Calculated properties

ordered Sn$_{0.25}$Ge$_{0.25}$Si$_{0.5}$O$_{2}$ (Cmm2, #35) was studied in PBEsol+D3, where its hole mass (harmonic mean over directions) equals 1.381 m_e. Within EAM (force field), AuAg (P$\bar{6}$m2, #187) is found to have a volume of 16.8 Å³/atom. NiCu$_{4}$Al$_{2}$ (R3m, #160) was studied in PET-OMat-S (machine-learned potential), where its energy of formation equals -0.09 eV/atom. SrSbP (P4/nmm, #129) was studied in DFT (PBEsol) (remark: doubtful: the k-mesh, or the interpolation on it, may be too coarse), where its density of states within about 0.2 eV of the Fermi level equals 0.092 states/eV per atom. Within DFT-LDA, PtNi$_{3}$Ge$_{4}$ (R3, #146) is found to have a volume of 13.5 Å³/atom. Within r2SCAN+rVV10, Fe$_{3}$InO$_{6}$ (R3, #146) (constrained to the Fe$_{3}$GaO$_{6}$ lattice) is found to have a largest spin moment on one atom of 4.017 μB. Within DFT (PBEsol), Ca$_{2}$F$_{3}$Cl (R3m, #160) is found to have an elastic constant C33 of 66.94 GPa, an elastic constant C44 of 18.83 GPa, a Poisson's ratio (Hill average) of 0.299, a longitudinal speed of sound in a polycrystal of 5.340 km/s, a transverse speed of sound in a polycrystal of 2.859 km/s and an elastic Debye temperature of 373.2 K. NbWCN (Pmn21) was studied in SevenNet-l3i5 (machine-learned potential), where its energy relative to the Cm order equals 52.38 meV/atom. Within SCAN, MnFeCo$_{3}$Ni$_{3}$ (P$\bar{4}$m2, #115) (+3.6% biaxial strain parallel to (001)) is found to have a computed band gap of 0.00 eV. Within PET-OMAD-S (machine-learned potential), CaCdO$_{2}$ (P4/mmm, #123) (+2.4% biaxial strain parallel to (001)) (remark: without LO-TO splitting) is found to have a top optical phonon of 416 cm-1. Within DFT (PBEsol), GST (Cm, #8) (under uniaxial strain of -2.4% in the [001] direction) is found to have a lattice constant a of 13.14 Å, a lattice constant b of 6.015 Å, a lattice constant c of 9.208 Å, a density of 6.438 g/cm³, a mean distance to the nearest neighbour of 2.840 Å and a shortest distance from Te to its first shell of neighbours of 2.742 Å. As measured, unstrained Ge2Sb2Te5 (trigonal, P-3m1) has a density of 6.441 g/cm³ (X-ray density). Within DFT (PBE), an ultrathin sheet of ZrSSe is found to have a computed band gap of 0.73 eV. TiC3O8 (C2) was studied in DFT (PBEsol) (remark: doubtful), where its mean electron mass equals 2.58 m_e. CdSnSTe (P4/mmm) was studied in PET-OMat-S (machine-learned potential), where its energy of formation equals -0.28 eV/atom. Ti$_{3}$TaSi$_{4}$ (Pmmm, #47) was studied in PET-MAD-S 1.6 (machine-learned potential) (remark: without LO-TO splitting), where its top optical phonon equals 408 cm-1. Sr3CaSe4 (Cmmm) (-0.8% biaxial strain in the (001) plane) was studied in DFT (PBE), where its lowest optical phonon at the zone centre (negative if imaginary) equals 67.05 cm⁻¹. Sn$_{5}$Ge (Cm, #8) ((010) biaxial strain, ε$_{∥}$ = +3.6%, ε$_{⊥}$ = 0) was studied in DFT (PBEsol), where its density of states within about 0.4 eV of the Fermi level equals 0.145 states/eV per atom, its energy relative to the unstrained cell equals 24.35 meV/atom and its mean in-plane stress, positive in tension equals 3.038 GPa. Within MEAM (force field), Fe$_{2}$Co$_{3}$Ni$_{3}$ (Pmmm, #47) (+4.5% biaxial strain parallel to (001)) is found to have an energy relative to the unstrained cell of 27.86 meV/atom and a mean in-plane stress, positive in tension of 7.673 GPa. rock-salt GaAs (Fm-3m) was studied in DFT (PBE), where its density of states within about 0.2 eV of the Fermi level equals 0.551 states/eV per atom and its mean Fermi velocity equals 9.406 10⁵ m/s. Within PBEsol+SOC, ordered ZnTe$_{0.5}$Se$_{0.5}$ (P$\bar{4}$m2, #115) (+1% biaxial strain parallel to (100)) is found to have a computed band gap of 0.44 eV. In the lab, unstrained ZnTe0.5Se0.5 (alloy, F-43m) shows a band gap of 2.12 eV. Within DFT (PBEsol), Si$_{2}$GeO$_{6}$ (C222, #21) (-2% biaxial strain parallel to (010)) is found to have a mean electron mass of 0.55 m_e. Within DFT (PBEsol), ordered Sn$_{0.2}$Si$_{0.8}$C (R3m, #160) ((10$\bar{1}$0) biaxial strain, ε$_{∥}$ = +1.5%, ε$_{⊥}$ = 0) is found to have a hole mass (harmonic mean over directions) of 0.586 m_e, an energy relative to the unstrained cell of 7.893 meV/atom and a mean in-plane stress, positive in tension of 7.266 GPa. Within DFT (PBEsol), YLuO$_{3}$ (P$\bar{3}$m1, #164) (constrained to the LaLuO$_{3}$ lattice) is found to have a computed smallest direct gap of 3.785 eV. A sheet of NbOI2 was studied in AM05 (remark: doubtful), where its electron affinity equals 4.33 eV. Ca$_{2}$FeCoO$_{6}$ (Fm$\bar{3}$m, #225) was studied in DFT-LDA, where its density of states within about 0.2 eV of the Fermi level equals 0.378 states/eV per atom, its spin polarisation near the Fermi level equals -57.21 % and its largest spin moment on one atom equals 2.517 μB. zirconium dioxide (P4$_{2}$/nmc, #137) was studied in r2SCAN meta-GGA (remark: doubtful), where its hole mass (harmonic mean over directions) equals 1.493 m_e. Within r2SCAN meta-GGA, Y3Si6N11 (P4bm) (at 6 GPa) is found to have a lattice constant a of 9.779 Å, a lattice constant c of 4.784 Å, a density of 4.279 g/cm³, a mean distance to the nearest neighbour of 1.800 Å, a shortest distance from Y to its first shell of neighbours of 2.334 Å and a longest distance from Y to its first shell of neighbours of 2.494 Å. Sc3CoBC3 (Cm) (+1.5% uniaxial strain along [100], other dimensions held) was studied in DFT-LDA, where its density of states within about 0.2 eV of the Fermi level equals 0.436 states/eV per atom, its energy relative to the unstrained cell equals 2.440 meV/atom and its uniaxial stress, positive in tension equals 4.980 GPa. Within DFT (PBEsol), an ultrathin sheet of ScTeCl is found to have a computed band gap of 2.00 eV. InTe (P-6m2) (+1.5% biaxial strain in the (0001) plane, other dimensions held) was studied in r2SCAN meta-GGA, where its mean electron mass equals 0.07 m_e. In the lab, unstrained InTe (tetragonal, I4/mcm) shows an electron mass of 0.09 m_e. Within DFT-LDA, an ultrathin sheet of AgGaSSe is found to have a density of states within about 0.2 eV of the Fermi level of 0.636 states/eV per atom. Within r2SCAN meta-GGA, PdSe2 (Pa-3) (+1.5% biaxial strain in the (110) plane) is found to have a volume of 20.5 Å³/atom. When unstrained PdSe2 (Pbca) is measured, the volume is 21.20 Å³/atom (diffraction).